Calculated properties

(0 0 1) scheelite VScO4 surface, 5.3 Å film by HISS => computed Eg^dir 5.510 eV [expt.: bulk VScO4 (I41/amd): optical gap 3.49 eV (77 K, lowest band of the luminescence excitation spectrum)]
GeSe2 (#122), S_Se, 1 in 32 by HSE06 hybrid DFT => computed widest band gap in the vicinity of the Fermi level 2.671 eV, computed E_LUMO − E_HOMO 2.671 eV [expt.: undoped GeSe2 (P21/c): band gap 2.74 eV (at an unstated temperature)]
(1 1 0) In3P2Sb surface (#36), 4.2 Å film by DFT (PBEsol) => conduction band minimum below the vacuum level 3.55 eV
IrGaGe2 (Cmcm), (110) surface, 7.1 Å film by MACE-MPA-0 (machine-learned potential) => surface energy per unit area 1.10 J/m2
MoZr5Hf2C4N4 (#8), far pair by HSE06 hybrid DFT (remark: doubtful: it includes the strain energy of another functional's geometry) => defect–defect interaction energy (negative if attractive) 0.634 eV
BaPo (#225), Sr_Ba, 1 in 16 by r2SCAN meta-GGA => substitutional energy 0.29 eV
chalcopyrite SnZnAs2, Co_Zn, 1 in 10 by r2SCAN meta-GGA => substitutional energy 0.92 eV
In2Ag3Au2 (#12) by r2SCAN meta-GGA => formation energy from the elements -0.10 eV per atom